DFT results

Within revPBE, rhombohedral BePdF<sub>6</sub> [R-3, No. 148] (-3.6% biaxial strain in the (0001) plane, other dimensions held) (remark: doubtful) is found to have a mean electron effective mass of 3.29 m_e.
trigonal CdZn<sub>5</sub>S<sub>6</sub> [P3m1, No. 156] (+1% biaxial strain in the (0001) plane) was studied in GGA-PBE, where its lattice constant a equals 3.936 Å, its lattice constant c equals 19.14 Å, its density equals 4.085 g/cm³, its mean distance to the nearest neighbour equals 2.373 Å, its shortest distance from Cd to its first shell of neighbours equals 2.507 Å and its longest distance from Cd to its first shell of neighbours equals 2.555 Å.
TaSn2ReS8 [P2/m, No. 10] was studied in r²SCAN, where its density of states within about 0.4 eV of the Fermi level equals 0.484 states/eV per atom.
Ga3NAs2 [I-4m2] was studied in PBE+D3, where its lowest optical phonon at the zone centre (negative if imaginary) equals 85.74 cm⁻¹.
rhombohedral TaWC<sub>2</sub> [R-3m, No. 166] (-3% biaxial strain in the (10-10) plane) was studied in PET-MAD-S 1.6 (machine-learned potential), where its energy relative to the unstrained cell equals 28.16 meV/atom and its mean in-plane stress, positive in tension equals -15.22 GPa.
Within GGA-PBEsol, tetragonal Rb<sub>2</sub>HgF<sub>4</sub> [I4/mmm, No. 139] (at 1.5 GPa) is found to have a theoretical smallest direct gap of 3.501 eV.
tetragonal BaPbSn<sub>2</sub>O<sub>6</sub> [P4/mmm, No. 123] (+1.6% uniaxial strain along [110]) was studied in GGA-PBEsol, where its theoretical band gap equals 1.01 eV.
InF [Pm-3m] was studied in GGA-PBEsol, where its volume equals 17.4 Å³/atom.
cubic spinel CdIn<sub>2</sub>O<sub>4</sub> (+1% uniaxial strain along [110]) was studied in WC, where its theoretical smallest direct gap equals 0.928 eV.
Cu4Ag2GaSn [Amm2] (+2% biaxial strain in the (010) plane) was studied in MACE-MPA-0 (machine-learned potential), where its volume equals 15.3 Å³/atom.
tetragonal TiNbCN [P4/mmm, No. 123] was studied in MS2, where its volume equals 10.5 Å³/atom.
rutile IrO<sub>2</sub> (-2% uniaxial strain along [110]) was studied in r²SCAN (remark: without LO-TO splitting), where its highest zone-center phonon frequency equals 799 cm-1. Experimentally, unstrained IrO2 (rutile, P42/mnm) has a highest zone-centre phonon of 752 cm⁻¹ (A1g, highest of Raman-active modes only, Raman scattering).
Within GGA-PBE, wurtzite GaP [P63mc] is found to have a lowest optical phonon at the zone centre (negative if imaginary) of 74.77 cm⁻¹.
orthorhombic Zn<sub>5</sub>SSe<sub>3</sub>Te [Imm2, No. 44] was studied in r2SCAN+rVV10, where its mean electron effective mass equals 0.14 m_e.
tetragonal CsLiAu<sub>2</sub>Cl<sub>6</sub> [I-4m2, No. 119] (at 1.5 GPa) was studied in vdW-DF-cx, where its volume equals 26.3 Å³/atom.
Within PBEsol+SOC, breithauptite (NiSb) [P63/mmc] (+1% biaxial strain in the (0001) plane) is found to have a density of states within about 0.2 eV of the Fermi level of 0.544 states/eV per atom and a mean Fermi velocity of 5.675 10⁵ m/s.
monoclinic Ta<sub>2</sub>Nb<sub>3</sub>As<sub>5</sub> [C2/m, No. 12] was studied in GGA-PBEsol, where its volume equals 18.3 Å³/atom.
Within GGA-PBE, monoclinic GaLu<sub>3</sub>O<sub>6</sub> [Cm, No. 8] (remark: without LO-TO splitting) is found to have a highest zone-center phonon frequency of 666 cm-1.
cubic BaSrMgReO<sub>6</sub> [F-43m, No. 216] was studied in PW91, where its density of states within about 0.2 eV of the Fermi level equals 0.391 states/eV per atom, its spin polarisation near the Fermi level equals 77.24 % and its largest spin moment on one atom equals 0.657 μB.
cubic K<sub>2</sub>PbF<sub>6</sub> [Fm-3m, No. 225] was studied in r²SCAN, where its density equals 4.288 g/cm³, its mean distance to the nearest neighbour equals 2.282 Å, its lattice constant a equals 8.521 Å and its mean distance from the Pb site to its 6 nearest neighbours equals 2.073 Å.
Within GGA-PBE, tetragonal Sc<sub>2</sub>In<sub>2</sub>AlN<sub>5</sub> [I4mm, No. 107] is found to have a volume of 11.6 Å³/atom.
Within GGA-PBE, tetragonal La<sub>2</sub>FeScO<sub>6</sub> [P4/mmm, No. 123] (on the lattice of La2FeAlO6) is found to have a density of states within about 0.2 eV of the Fermi level of 0.261 states/eV per atom, a spin polarisation near the Fermi level of -75.82 % and a largest spin moment on one atom of 2.025 μB.
Within PET-OMat-S (machine-learned potential), hexagonal ScGa<sub>3</sub>C<sub>3</sub> [P-6m2, No. 187] is found to have an elastic constant C11 of 232.4 GPa, an elastic constant C12 of 102.9 GPa, an elastic constant C13 of 38.11 GPa, an elastic constant C33 of 171.9 GPa and an elastic constant C44 of -1.18 GPa.
cubic Sr<sub>2</sub>TiZrO<sub>6</sub> [Fm-3m, No. 225] was studied in RPBE, where its theoretical smallest direct gap equals 2.556 eV.
Within GLLB-SC, hexagonal BN is found to have a mean electron effective mass of 0.67 m_e.
orthorhombic Cs<sub>2</sub>PbSnI<sub>6</sub> [Pmc2<sub>1</sub>, No. 26] (-0.75% biaxial strain in the (001) plane) was studied in HSE06@PBE, where its theoretical band gap equals 2.69 eV. When CsPb0.5Sn0.5I3 (alloy, Pnma) is measured, the band gap is 1.34 eV (film, optical absorption).
Within GFN1-xTB (tight binding), trigonal PbGe<sub>7</sub> [P3m1, No. 156] (at 4 GPa) is found to have a density of states at the Fermi level of 0.127 states/eV per atom.
Within GGA-PBE, cubic Fe<sub>2</sub>P [Fm-3m, No. 225] is found to have a net magnetic moment of 0.73 μB/atom. In the lab, Fe2P (hexagonal, P-62m) shows a saturation moment per atom of 0.98 μB.
Within GGA-PBEsol, Mg2Zn3CdO6 [Cm] (-1.5% uniaxial strain along [010]) is found to have a longest distance from Cd to its first shell of neighbours of 2.171 Å and a mean transverse strain of 0.539 %.
hexagonal CaTiCo<sub>10</sub> [P6/mmm, No. 191] was studied in GGA-PBEsol (remark: doubtful), where its net magnetic moment equals 1.16 μB/atom.
Within r2SCAN+rVV10, monoclinic TiSSe [P2/m, No. 10] (remark: doubtful: it includes the strain energy of another functional's geometry) is found to have a formation energy of -1.45 eV/atom.
Ti2Sn3S10 [C2/m] was studied in r²SCAN, where its theoretical smallest direct gap equals 0.941 eV.